Simulation summary

orthorhombic intermetallic Sc5Sn (#63) was studied in r2SCAN, where its net magnetic moment equals 0.43 μB per atom. Within r2SCAN, Be15Ge16AsP32 (P-4) is found to have a formation energy of -0.28 eV per atom. AlC4N2H4Br3 (C2/c) was studied in r2SCAN+D4, where its net magnetic moment equals 0.00 μB per atom. tetragonal zirconium germanate (#141) was studied in r2SCAN, where its volume equals 11.8 Å³ per atom. As measured, ZrGeO4 (I41/a) has a volume of 10.41 Å³/atom (diffraction). Within r2SCAN, Pd4InAs (Pnma) is found to have a bulk modulus of 143 GPa. a (132)-oriented orthorhombic Ge2SiSe6 surface (#72) was studied in band alignment in G0W0 (on r2SCAN's bands) (remark: the crystal distorts in a learned potential), where its ionisation energy by G0W0 equals 6.57 eV, its electron affinity by G0W0 equals 4.41 eV, its barrier for holes from rutile TiO2 by G0W0 equals -1.60 eV, its limiting barrier from rutile TiO2 by G0W0 equals -1.60 eV and its barrier for electrons from rutile TiO2 by G0W0 at the most stable face equals 0.38 eV. chromium gallium carbide MAX phase was studied in PBEsol, where its density equals 7.17 g/cm³, its energy above competing phases equals -17 meV/atom and its states at Fermi level equals 0.74 per eV per atom. When it is measured, the density is 6.81 g/cm³ (theoretical density from lattice parameters). alpha-alumina (#167) was studied in rev-vdW-DF2, where its density equals 3.91 g/cm³ and its energy above competing phases equals -295 meV/atom. As measured, it has a density of 3.97 g/cm³ (α (corundum), 298 K). SbAsSe3 (Pnma) was studied in r2SCAN+D4, where its volume equals 26.0 Å³ per atom. Within r2SCAN+rVV10, orthorhombic zirconium cobalt phosphide ZrCoP (#62) is found to have a volume of 13.7 Å³ per atom. monoclinic SrSiN2 (#14) was studied in r2SCAN, where its formation energy equals -1.39 eV per atom. Within HSE06, trigonal lanthanum iridium oxide LaIr2O6 (#162) is found to have a calculated band gap of 0.74 eV. rhombohedral yttrium indium oxide Y3InO6 (#148) was studied in G0W0 with the Bethe-Salpeter equation (from r2SCAN), where its energy of the lowest direct exciton by G0W0 and the Bethe-Salpeter equation equals 5.47 eV and its calculated binding energy of the exciton that the optical gap counts equals 0.41 eV. orthorhombic Ru2SiB2 (#65) was studied in r2SCAN, where its net magnetic moment equals 0.00 μB per atom. A dilute O solute in orthorhombic tantalum vanadium carbide TaV2C (#63) was studied in r2SCAN, where its heat of solution of O on C's site equals -2.74 eV, its heat of solution of O on C's site at saturation equals 1.72 eV and its change of volume by one atom of O on C's site equals 0.6 Å³. Within r2SCAN, tetragonal ScGeSe (#129) is found to have a shear modulus of 49 GPa and a Young's modulus of 124 GPa. Within the study of a defect in DD-RSH-CAM (with r2SCAN+rVV10's lattice and size correction), a Sn-on-Hg antisite defect in monoclinic Ag2HgSnTe3S (#8) is found to have a defect's donor level by DD-RSH-CAM, below the conduction-band bottom of 0.45 eV and a defect's deepest level by DD-RSH-CAM, from the nearer band edge of 0.25 eV. Within r2SCAN+rVV10, a neutral vacancy on the Sb sublattice in monoclinic Sb3Te2Se2 (#12) (Sb-rich) is found to have a formation energy of -1.06 eV. Hf4CoGa (P4/mcc) was studied in r2SCAN, where its bulk modulus equals 124 GPa. Y6Fe2In (Immm) was studied in r2SCAN, where its shear modulus equals 28 GPa and its Young's modulus equals 72 GPa. Within r2SCAN, orthorhombic iron nickel phosphide Fe3NiP2 (#26) is found to have a density of 7.29 g/cm³, an energy above competing phases of 57 meV/atom, a cohesive energy of 4.56 eV/atom and a states at Fermi level of 0.39 per eV per atom. Within r2SCAN, a (103)-oriented tetragonal bismuth oxyselenide surface (#139) is found to have a surface energy of 0.47 J/m². Within r2SCAN, spinel CdRh2O4 is found to have a net magnetic moment of 0.00 μB per atom. triclinic chromium zirconium oxide CrZr7O16 (#1) was studied in r2SCAN, where its shear modulus equals 87 GPa and its Young's modulus equals 229 GPa.